Computed values

formula & space group & case & experiment & method & mean atomic volume [Å³ per atom] \\
\hline
PbZnSSe & Pmm2 & - & - & PET-OMat-S (machine-learned potential) & 26.7 \\
D022-TiGa$_{3}$ & I4/mmm & -3% [110] uniaxial strain & unstrained TiGa3 (I4/mmm): volume 15.75 Å³/atom (diffraction) & DFT-PBE & 15.6 \\